Calculated properties

We ran PET-OMat-S (machine-learned potential) on the Sn_Ga defect in hexagonal Ti2Ga (#194) (1 out of 12) and found that its substitution energy is 0.33 eV.
When monoclinic Ba3SrZr4O12 (#6) is calculated with rigid-ion Morse (force field) (remark: doubtful), the volume is 14.7 Å³ per atom.
We ran PBE on a (100) slab of vanadium dioxide(B) (#12) (thickness t = 5.7 Å) and found that its density of states within about 0.4 eV of the Fermi level is 0.299 states/eV per atom, its spin polarisation near the Fermi level is 93.91 % and its largest spin moment on one atom is 0.744 μB.
We ran PET-OMat-S (machine-learned potential) on hexagonal Cs6ZnSe4 (#186) and found that its formation energy is -1.06 eV per atom.
We ran PBE+D3(BJ) on Zn substituting for In in InGa3Se4 (P3m1) (1 in 4) and found that its substitution energy is 0.58 eV.
When a (100) slab of monoclinic NiFe (#12) (thickness t = 4.1 Å) is calculated with PET-OMat-S (machine-learned potential), the surface energy is 2.03 J/m².
When a two-dimensional crystal of Bi4Te3S3 is calculated with HSE06, the computed band gap is 1.00 eV.
We ran rSCAN on CuAu-ordered Ga2PAs and found that its computed widest gap near the Fermi level is 1.536 eV and its computed gap between filled and empty levels is 1.536 eV. When Ga2PAs (alloy, F-43m) is measured, the band gap is 2.0 eV (300 K).
When a (11-20) slab of trigonal Sn3Ge (#156) (6.8-Å-thick slab passivated with hydrogen) is calculated with PBE+D3(BJ), the electron affinity is 3.65 eV.
We ran r2SCAN on the neutral v_Se defect (site 1 of 3) in monoclinic Cd8S4Se3Te (#6) (32-atom cell, chemical potentials of the pure elements) (remark: doubtful: it includes the strain energy of another functional's geometry) and found that its formation energy is 3.41 eV.
When rhombohedral Sc2CO (#166) is calculated with r2SCAN, the density of states within about 0.4 eV of the Fermi level is 0.073 states/eV per atom.
When the neutral Sb_As defect in tetragonal In5As4Sb (#82) (30-atom cell, chemical potentials of the pure elements) is calculated with PET-OMAD-S+D3(BJ) (machine-learned potential), the formation energy is 0.35 eV.
We ran PBE on the neutral v_Se defect in orthorhombic Sn2S3Se (#44) (24-atom cell, chemical potentials of the pure elements) and found that its formation energy is 1.13 eV.
We ran r2SCAN on the (001) surface of Pt2Mo-type VNi2 (Immm) (7.5 Å film) and found that its work function is 4.95 eV.
We ran PBE+D3(BJ) on the neutral S_i defect in rhombohedral Al2SeS (#160) (28-site supercell) and found that its largest shift of a host atom is 0.947 Å.
We ran PET-MAD-S 1.6 (machine-learned potential) on cubic thallium(I) iodide (#225) and found that its formation energy is -0.89 eV per atom. In experiments on TlI (Cmcm), the formation enthalpy is -123.8 kJ/mol (298 K).
We ran r2SCAN+D3(BJ) on a two-dimensional crystal of monoclinic H4CdZnO4 (#10) (number of layers: 1) and found that its electron affinity is 1.46 eV.
When the (10-10) surface of NiZnSn2 (P-3m1) (14.4 Å film) is calculated with PBEsol, the mean distance to the nearest neighbour is 2.533 Å, the distance between the film's outermost nuclei is 12.99 Å and the shortest distance between two atoms is 2.479 Å.
When the As_Se defect in a sheet of In3AlGa2S3Se3 (1 out of 9) is calculated with PBEsol, the lattice constant a is 6.485 Å, the height between the outermost atoms is 5.278 Å, the mean distance from the doped site to its 3 nearest neighbours is 2.612 Å and the change in area per atom is -1.375 %.
When a (100) slab of monoclinic W2MoSi6 (#12) (thickness t = 5.9 Å) is calculated with PBE, the surface energy is 2.37 J/m².
We ran r2SCAN on orthorhombic CsBaI3 (#62) and found that its formation energy is -2.12 eV per atom.
When HgMgSeTe (R3m) is calculated with PBEsol, the lattice constant a is 4.437 Å and the lattice constant c is 21.45 Å.
We ran PBE on a (001) slab of fcc nickel (thickness t = 6.9 Å) and found that its magnetic moment is 0.68 μB per atom.
We ran PBEsol on the neutral v_Sn defect in tetragonal cobalt distannide (#140) (24-site supercell) and found that its mean outward shift of the defect site's first shell of neighbours is -0.018 Å and its largest shift of a host atom is 0.225 Å.